DFT results

| formula | symmetry | system | functional | remark | result | experimental value |
|---|---|---|---|---|---|---|
| Ta3Au4N2 | No. 194 | - | DFT-r2SCAN | - | magnetic moment per atom 0.0 μ_B/atom | - |
| PrIr4Hg2B2 | P6/mmm | - | DFT-r2SCAN | 4f moments left out | magnetic moment per atom 0.0 μ_B/atom | - |
| SrLaAlGeO6 | P42/mmc | (111) surface | DFT-r2SCAN | - | surface energy 1.6 J/m² | - |
| CrRe3N2 | No. 38 | - | DFT-HSE06 | - | computed E_gap 0.0 eV | - |
| Ag3CrF6 | No. 148 | - | DFT-r2SCAN | the magnetic order is undecided | magnetic moment per atom 0.3 μ_B/atom | - |
| praseodymium oxytelluride (Pr2O2Te) | No. 139 | - | DFT-HSE06 | 4f levels left out | computed E_gap 2.4 eV | optical gap = 2.6 eV (roughly, at an unstated temperature, from a diffuse-reflectance Tauc plot, on a powder) |
| HfTaP2 | No. 59 | - | DFT-r2SCAN | - | formation energy -1.0 eV per atom | - |
| Zn6Ga11Al3Ge6N26 | P3 | - | DFT-r2SCAN | - | formation energy -0.6 eV per atom | - |
| rock-salt CrN | Fm-3m | - | DFT-r2SCAN | - | average volume per atom 9 Å³ per atom | volume = 8.92 Å³/atom (diffraction) |
| MgO | Fm-3m | - | DFT-r2SCAN | - | bulk modulus K 167 GPa | bulk modulus = 162.2 GPa (periclase) |
| t-triiron boride | No. 82 | (1 1 0) facet | DFT-r2SCAN | - | surface energy 2.3 J/m² | - |
| red copper oxide (Cu2O) | No. 12 | - | r²SCAN+U | - | formation energy -0.5 eV per atom | Cu2O (α): formation enthalpy = -166.69 kJ/mol (298 K) |